PET-OMAD-S+D3(BJ) (machine-learned potential) gives Cs2Pb2Cl3I3 (space group Pmmm) a mean atomic volume of 40 Å^3/atom. MACE-MPA-0 (machine-learned potential) gives CoS2 (space group Pa-3) (at 1.5 GPa) a mean atomic volume of 13 Å^3/atom. When CoS2 (Pa-3) at ambient pressure is measured, the volume is 14.16 Å³/atom (295 K, diffraction).